First-principles data

zircon gadolinium vanadate was studied in PBE+U, where its shear modulus of a randomly oriented polycrystal equals 44.9 GPa, its polycrystalline elastic modulus E equals 120 GPa, its effective isotropic Poisson ratio equals 0.333, its stiffness matrix element C11 equals 209 GPa, its stiffness matrix element C12 equals 41.0 GPa and its stiffness matrix element C13 equals 78.7 GPa.
Within HSE06+D3, Fe2Ge3 [P-4c2] is found to have a local spin moment on Fe of 2.52 Bohr magnetons.
Within revTPSS, aluminum oxide hydroxide [Pmn21] is found to have a compression modulus of 166 GPa. In the lab, it shows a bulk modulus of 162.9 GPa (single crystal, Brillouin scattering).
Cs2MgSn3Se8 [P212121] was studied in AM05, where its volume per atom equals 36.5 Å^3/atom. Experimentally, Cs2MgSn3Se8 (P212121) has a volume of 33.29 Å³/atom (293 K, diffraction).
B2 zirconium cobalt [Pm-3m] was studied in revPBE, where its local spin moment on Zr equals 0.08 Bohr magnetons and its local spin moment on Co equals 1.14 Bohr magnetons.
IrS2 [Pnma] was studied in PBE+D3, where its volume per atom equals 16.6 Å^3/atom. Experiment gives it a volume of 16.54 Å³/atom (diffraction).
Within RPBE, anti-ReO3 cuprous nitride is found to have a volume per atom of 14.5 Å^3/atom. As measured, it has a volume of 13.87 Å³/atom (diffraction).
ZnTe [F-43m] was studied in revPBE, where its volume per atom equals 30.4 Å^3/atom. As measured, ZnTe (F-43m) has a volume of 28.08 Å³/atom (diffraction).
half-Heusler TiNiSn [F-43m] was studied in MS2, where its unit-cell parameter a equals 5.866 Å. In the lab, it shows a = 5.931 Å (half-Heusler, synchrotron powder XRD).
Within vdW-DF3-opt2, LuAu2 [I4/mmm] is found to have a unit-cell parameter a of 3.646 Å and a c of 8.906 Å. In experiments on LuAu2 (I4/mmm), a = 3.623, c = 8.875 Å (MoSi2 type).
hexagonal sodium antimonide [P63/mmc] was studied in PBE0, where its computed band gap Eg equals 1.55 eV. Experiment gives Na3Sb (P63/mmc) a band gap of 1.1 eV (hexagonal, Na3As type, n-type).
NbFeSb [F-43m] was studied in r²SCAN+D3, where its compression modulus equals 185 GPa.
Within r²SCANh, Ca2ZnSi2O7 [P-421m] is found to have a unit-cell parameter a of 7.797 Å and a c of 4.985 Å. Measurements on it find a = 7.87, c = 5.01 Å (melilite, 298 K, X-ray diffraction).
Within vdW-DF3-opt2, Cs2AgF4 [Cmce] (remark: in its own antiferromagnetic order) is found to have a magnetic moment per atom of 0.00 μB per atom. Experimentally, it has a saturation moment per atom of 0.1143 μB (K2NiF4-type layered perovskite, powder, 5 K, field-magnetization scan).
CsGdZnTe3 [Cmcm] was studied in r²SCAN0, where its computed band gap Eg equals 3.09 eV. Measurements on CsGdZnTe3 (Cmcm) find a band gap of 2.12 eV (orthorhombic, approximate).
Within vdW-DF3-opt2, RuIn3 [P42/mnm] is found to have a unit-cell parameter a of 7.032 Å and a c of 7.291 Å. As measured, it has a = 7.003, c = 7.247 Å (diffraction).
Within BEEF-vdW, scheelite-type lead(II) tungstate is found to have a compression modulus of 61 GPa. In experiments on it, the bulk modulus is 67 GPa.
Within revPBE, BaSm2Ti4O12 [Pm] (remark: 4f levels left out) is found to have a computed band gap Eg of 2.35 eV.
Within RPBE, perovskite neodymium scandate is found to have a compression modulus of 146 GPa.
Within optB86b-vdW, KYbSiS4 [P21] is found to have a volume per atom of 23.9 Å^3/atom. As measured, it has a volume of 24.10 Å³/atom (298 K, diffraction).
lead germanate [P3] was studied in vdW-DF-cx, where its computed band gap Eg equals 2.41 eV. As measured, Pb5Ge3O11 (P3) has a band gap of 3.2 eV (single crystal, approximate).
Within r²SCANh, Rb2Cu2TiS4 [P42/mcm] is found to have a unit-cell parameter a of 5.598 Å and a c of 13.282 Å. When it is measured, a = 5.605, c = 13.154 Å (153 K, diffraction).
Within SCAN, calomel (dimercury dichloride) is found to have a ΔEf of -0.69 eV atom⁻¹. Measurements on it find a formation enthalpy of -0.68721 eV/atom (298 K).
PtHg2 [P4/mmm] was studied in r²SCAN+D3, where its volume per atom equals 22.0 Å^3/atom. As measured, it has a volume of 21.33 Å³/atom (diffraction).